Calculated properties

According to HSE06, face-centered cubic elemental lead has a polycrystalline shear modulus G of 12.9 GPa, a polycrystalline Young's modulus E of 35.4 GPa, an aggregate Poisson's ratio of 0.370, an elastic tensor component C11 of 54.4 GPa, an elastic tensor component C12 of 40.7 GPa and an elastic tensor component C13 of 40.7 GPa. Experiment gives Pb (Fm-3m) a shear modulus of 5.39 GPa (298 K), a Young's modulus of 16 GPa (fcc, 298 K), a Poisson's ratio of 0.44 (fcc, 298 K), a C11 of 48.3 GPa (single crystal, 293 K, flexural and torsional vibration) and a C12 of 42.3 GPa (fcc, 298 K).

According to PBE, copper (Cu) (space group Fm-3m) has a polycrystalline shear modulus G of 51.3 GPa, a polycrystalline Young's modulus E of 137 GPa, an aggregate Poisson's ratio of 0.338, an elastic tensor component C11 of 177 GPa, an elastic tensor component C12 of 124 GPa and an elastic tensor component C13 of 124 GPa. In the lab, it shows a shear modulus of 45 GPa (approximate), a Young's modulus of 117 GPa (hard temper), a Poisson's ratio of 0.34 (fcc, 293 K), a C11 of 168 GPa (fcc, single crystal) and a C12 of 121.4 GPa (fcc).

According to HSEsol, Mg3Al2Si3O12 (space group Ia-3d) has a polycrystalline shear modulus G of 95.3 GPa, a polycrystalline Young's modulus E of 243 GPa, an aggregate Poisson's ratio of 0.275, an elastic tensor component C11 of 310 GPa, an elastic tensor component C12 of 116 GPa and an elastic tensor component C13 of 116 GPa. Measurements on it find a shear modulus of 92 GPa (pyrope, garnet, single crystal, 298 K), a Poisson's ratio of 0.28 (pyrope garnet), a C11 of 295 GPa (pyrope, garnet, single crystal, 298 K) and a C12 of 111.1 GPa (pyrope, garnet, single crystal, 298 K).

According to r2SCAN, rock-salt sodium bromide has a polycrystalline shear modulus G of 13.5 GPa, a polycrystalline Young's modulus E of 33.8 GPa, an aggregate Poisson's ratio of 0.248, an elastic tensor component C11 of 47.3 GPa, an elastic tensor component C12 of 9.8 GPa and an elastic tensor component C13 of 9.8 GPa. In experiments on it, the shear modulus is 11.57 GPa (rock salt, 295 K, Hill average of single-crystal elastic constants, ultrasonic pulse), the Young's modulus is 29 GPa, the Poisson's ratio is 0.27 (single crystal, 300 K, isotropic average of handbook single-crystal elastic constants), the C11 is 38.7 GPa (rock-salt, single crystal, 293 K) and the C12 is 9.7 GPa (rock-salt, single crystal, 293 K).

According to HSEsol, beta-silver monoiodide (space group P63mc) has a polycrystalline shear modulus G of 6.25 GPa, a polycrystalline Young's modulus E of 17.6 GPa, an aggregate Poisson's ratio of 0.407, an elastic tensor component C11 of 40.1 GPa, an elastic tensor component C12 of 27.8 GPa and an elastic tensor component C13 of 25.6 GPa. In experiments on it, the shear modulus is 4.4 GPa (β), the Young's modulus is 12 GPa (β), the Poisson's ratio is 0.4 (β), the C11 is 29.3 GPa (β, single crystal, 298 K, constant electric field), the C12 is 21.3 GPa (wurtzite, 298 K) and the C13 is 19.6 GPa (wurtzite, 298 K).

At the AM05 level, C2CeNi (space group Amm2) shows a polycrystalline shear modulus G of 67.8 GPa, a polycrystalline Young's modulus E of 179 GPa, an aggregate Poisson's ratio of 0.323, an elastic tensor component C11 of 204 GPa, an elastic tensor component C12 of 83.8 GPa and an elastic tensor component C13 of 125 GPa.

At the RPBE level, rock-salt lanthanum monotelluride (space group Fm-3m) shows a polycrystalline shear modulus G of 20.0 GPa, a polycrystalline Young's modulus E of 53.1 GPa, an aggregate Poisson's ratio of 0.324, an elastic tensor component C11 of 124 GPa, an elastic tensor component C12 of 13.2 GPa and an elastic tensor component C13 of 13.2 GPa.

According to PBE+D3, calcium boride (CaB6) (space group Pm-3m) has a polycrystalline shear modulus G of 87.3 GPa, a polycrystalline Young's modulus E of 221 GPa, an aggregate Poisson's ratio of 0.263, an elastic tensor component C11 of 452 GPa, an elastic tensor component C12 of 6.9 GPa and an elastic tensor component C13 of 6.9 GPa. In the lab, CaB6 (Pm-3m) shows a Young's modulus of 451 GPa (CaB6 type).

At the SCAN level, zinc-blende aluminium arsenide shows a polycrystalline shear modulus G of 45.1 GPa, a polycrystalline Young's modulus E of 113 GPa, an aggregate Poisson's ratio of 0.252, an elastic tensor component C11 of 117 GPa, an elastic tensor component C12 of 55.5 GPa and an elastic tensor component C13 of 55.5 GPa. In experiments on it, the shear modulus is 44 GPa, the Young's modulus is 116 GPa, the Poisson's ratio is 0.3 (zincblende), the C11 is 120.5 GPa (cubic, 298 K) and the C12 is 57.5 GPa (zincblende).

According to HSE06, hcp elemental thallium has a polycrystalline shear modulus G of 8.23 GPa, a polycrystalline Young's modulus E of 22.7 GPa, an aggregate Poisson's ratio of 0.378, an elastic tensor component C11 of 38.0 GPa, an elastic tensor component C12 of 27.3 GPa and an elastic tensor component C13 of 23.6 GPa. Experiment gives it a shear modulus of 2.8 GPa (hexagonal), a Young's modulus of 7.94 GPa (polycrystal, 298 K), a Poisson's ratio of 0.45 (polycrystal, 295 K), a C11 of 41.9 GPa (α-Tl, hcp), a C12 of 36.6 GPa (hexagonal, single crystal, 298 K) and a C13 of 29 GPa (single crystal, 300 K, ultrasonic pulse-echo).

According to optB88-vdW, H-phase AlCTi2 has a polycrystalline shear modulus G of 112 GPa, a polycrystalline Young's modulus E of 265 GPa, an aggregate Poisson's ratio of 0.180, an elastic tensor component C11 of 300 GPa, an elastic tensor component C12 of 62.0 GPa and an elastic tensor component C13 of 62.2 GPa. When AlCTi2 (P63/mmc) is measured, the shear modulus is 118 GPa, the Young's modulus is 277.6 GPa (polycrystal, 298 K, resonant ultrasound spectroscopy) and the Poisson's ratio is 0.19.

At the OFR2 level, antifluorite diberyllium carbide shows a polycrystalline shear modulus G of 222 GPa, a polycrystalline Young's modulus E of 485 GPa, an aggregate Poisson's ratio of 0.0921, an elastic tensor component C11 of 562 GPa, an elastic tensor component C12 of 15.8 GPa and an elastic tensor component C13 of 15.8 GPa. When it is measured, the Young's modulus is 340 GPa (ceramic, sintered) and the Poisson's ratio is 0.1.